Calculated properties

Formula & Space group & System & Functional & Volume [Å³ per atom] & lab value \\
\hline
Ti$_2$Ru$_4$Ni$_2$Al$_3$Si & I4mm, no. 107 & -1% equibiaxial strain in (001) & r²SCAN & 12.9 & - \\
K$_2$Li$_4$UO$_6$ & P$\bar{3}$m1, no. 164 & - & GAM & 14.4 & volume 13.64 Å³/atom (diffraction) \\